Co₃Ag₂Cu₂ (11-20) surface (R3m), 3.9 Å film
functional: r2SCAN
density of electronic states g(E) within roughly 0.2 eV on either side of the Fermi level: 0.441 states/eV per atom
spin polarisation of the electronic states near the Fermi level: -46.70 %
largest local magnetic moment (spin contribution): 2.114 μ_B

Ti₂C (P-3m1)
functional: sX-LDA
density of electronic states g(E) within roughly 0.2 eV on either side of the Fermi level: 0.611 states/eV per atom
average Fermi velocity: 3.191 10⁵ m/s

TiBr₂I (Ama2)
functional: optB88-vdW
density of electronic states g(E) within roughly 0.4 eV on either side of the Fermi level: 1.107 states/eV per atom
spin polarisation of the electronic states near the Fermi level: 12.98 %
largest local magnetic moment (spin contribution): 0.105 μ_B

ScCoGa₃ (Pm-3m), neutral Sc-on-Ga antisite (Sc_Ga) (14-fold site), 30-atom cell, from the pure elements
functional: r2SCAN
formation energy: -0.29 eV

Sc3In2Te6 (C2/m)
functional: r2SCAN
mean atomic volume: 31.5 A^3/atom

Hf₆Sn₂Ge, (10-10)-oriented film, about 13 Å thick (on the ordered crystal's own axes), with Pb for the outermost Sn
functional: HISS
density of electronic states g(E) within roughly 0.2 eV on either side of the Fermi level: 0.482 states/eV per atom

GdNdO₂ (R-3m)
functional: PET-OMat-S (machine-learned potential)
mean atomic volume: 15.6 A^3/atom

Mg₅HfAg₄ (P4/mmm)
functional: PET-OMAD-S (machine-learned potential)
elastic modulus C44: 56.83 GPa
Poisson's ratio ν_H in the Hill approximation: 0.313
longitudinal acoustic velocity (polycrystalline average): 4.042 km s⁻¹
aggregate shear-wave velocity V_S: 2.109 km s⁻¹
Debye temperature from elastic constants: 266.2 K

PtNiF₂ (R-3m)
functional: mBEEF
remark: doubtful: it includes the strain energy of another functional's geometry
formation energy per atom: -1.19 eV atom⁻¹

orthorhombic KNbO₃
functional: r2SCAN+rVV10
calculated maximum gap around the Fermi energy: 2.411 eV
calculated HOMO-LUMO energy gap ΔE_HL: 2.411 eV

Hf₁₀VSnSb₄ (C2), substitutional W on the Hf site (W_Hf) (6-fold site), 1 in 20
functional: r2SCAN
density of electronic states g(E) within roughly 0.4 eV on either side of the Fermi level: 0.700 states/eV per atom

HgZn₃S₃Te (P3m1), substitutional P on the S site (P_S) (next to 3 Hg and 1 Zn), 1 in 12
functional: PBEsol
remark: doubtful: the moment doesn't fit the electron count, so bands are partly filled on this k-mesh
total spin moment per cell: 0.538 μ_B
largest local magnetic moment (spin contribution): 0.053 μ_B

Rb₂PdH₂ (I4/mmm)
functional: evGW0@PBEsol
calculated VBM–CBM gap: 2.08 eV

Cs₂Pt₃Se₄ (Fmmm)
functional: vdW-DF-cx
calculated maximum gap around the Fermi energy: 1.241 eV
calculated HOMO-LUMO energy gap ΔE_HL: 1.241 eV

Ni₈SnAs₂ (001) surface (P-1), 18.0 Å film
functional: PBEsol
vacuum work function: 4.90 eV

MgCu₂SnTe₄ (P-42m), substitutional Cd on the Cu site (Cd_Cu), 6.25% Cd
functional: LDA
density of electronic states g(E) within roughly 0.4 eV on either side of the Fermi level: 0.201 states/eV per atom

Cd₄ZnS₄Se (Cm), neutral Cd vacancy (V_Cd) (site 3 of 4), 30-atom cell, from the pure elements
functional: LDA
remark: doubtful: it includes the strain energy of another functional's geometry
formation energy: 4.02 eV

Ag₆Au₂Al (Immm)
functional: vdW-DF2
mean atomic volume: 19.7 A^3/atom

In5P3Sb2 (C2), (100) surface, 19.4 Å film
functional: r2SCAN+D3(BJ)
remark: doubtful: it includes the strain energy of another functional's geometry
E_surf: 0.91 J/m2

Mg₄Ag₄Ga₄Se₁₁I (Cm)
functional: HSE06
calculated maximum gap around the Fermi energy: 1.004 eV
calculated HOMO-LUMO energy gap ΔE_HL: 0.000 eV

ScTiNi₄Ga₂ (Amm2)
functional: r2SCAN
lattice parameter along the a axis: 7.837 Å
unit cell dimension b: 4.009 Å
c-axis length: 6.948 Å
density: 7.105 g/cm^3
⟨d_NN⟩: 2.456 Å
mean bond length at the Ga site for 6-fold coordination: 2.406 Å

Bi₂Si₃O₉ (P6₃/m), substitutional Au on the Si site (Au_Si), 1 in 6
functional: BEEF-vdW
total spin moment per cell: 0.998 μ_B
largest local magnetic moment (spin contribution): 0.260 μ_B

CaZn3Al (I4mm), (100) surface, 4.2 Å film
functional: LDA
vacuum work function: 3.70 eV

Ta2VSi2 (P4/mbm), (100) surface, 6.4 Å film
functional: N12
vacuum work function: 4.16 eV

ordered Hf₀.₈Zr₀.₂Se₂ (C2/m)
functional: MS2
remark: doubtful
m_e*: 0.47 m₀

B₅PAs₂Sb₂ (010) surface (Imm2), 6.9 Å film
functional: r2SCAN
valence band maximum below the vacuum level: 4.94 eV

La₂IrRhB₂N₂ (001) surface (P-4m2), 15.0 Å film
functional: r2SCAN+SOC
vacuum work function: 1.84 eV

Y4Pd3Cu (Pmm2), neutral Pd-on-Cu antisite, 32-atom cell
functional: LDA
density of electronic states g(E) within roughly 0.4 eV on either side of the Fermi level: 0.675 states/eV per atom

FePt₅ (110) surface (P4/mmm), 7.7 Å film
functional: LDA
remark: doubtful: it includes the strain energy of another functional's geometry
E_surf: 2.69 J/m2

WV₃Se₈ (Cm), two-dimensional (2D) nanosheet, 1 layer
functional: HSE06+D3(BJ)
net spin moment: 0.25 μ_B/atom

rock salt PuTe
functional: PBEsol
mean atomic volume: 29.4 A^3/atom
observed: volume = 29.55 Å³/atom (diffraction)

rock salt ErS
functional: MACE-MPA-0 (machine-learned potential)
remark: not the ground state
formation energy per atom: -1.96 eV atom⁻¹